First-principles data

At the HSE06 level, Sb2O5 (Fdd2) (-2% biaxial strain in the (001) plane) shows a calculated energy band gap of 2.9 eV. In the lab, Sb2O5 (phase not stated) shows a band gap of 3.0 eV (anodic passive film on the metal).

According to r2SCAN+rVV10, orthorhombic LaPdRhY (Amm2, No. 38) has a calculated energy band gap of 0.0 eV.

At the HSE06 level, TaNi2Ga (Fm-3m) shows a calculated energy band gap of 0.0 eV.

At the HSE06 level, trigonal CdCsLiO2 (P3m1, No. 156) shows a calculated energy band gap of 2.5 eV.

According to HSE06, Al2BiSbTe4 (P2/m) has a calculated energy band gap of 0.0 eV.

At the optB86b-vdW level, orthorhombic FeIn2RuSc2 (Amm2, No. 38) (uniaxial [100] strain of +3.6%) shows a calculated energy band gap of 0.0 eV.

At the PBEsol level, tetragonal ordered HgGe0.5Si0.5As2 (I-4, No. 82) (uniaxial [001] strain of +2%) shows a calculated energy band gap of 0.0 eV.

According to HSE06, tetragonal BeGeK2Te4 (I-4, No. 82) (+2% biaxial strain parallel to (001)) has a calculated energy band gap of 1.5 eV.

At the LDA level, Au3NbSe3Te (R3m) shows a calculated energy band gap of 0.7 eV.

According to PBEsol, tetragonal AlMoNb4 (P4/mmm, No. 123) has a calculated energy band gap of 0.0 eV.

According to r²SCAN, CoTe2 (Pnnm) has a calculated energy band gap of 0.0 eV. As measured, CoTe2 (Pnnm) has a band gap of 0 eV (a metal, no gap).

At the PBEsol+U level, monoclinic O6SrV2 (C2/m, No. 12) (lattice fixed to that of CaV2O6) shows a calculated energy band gap of 3.2 eV.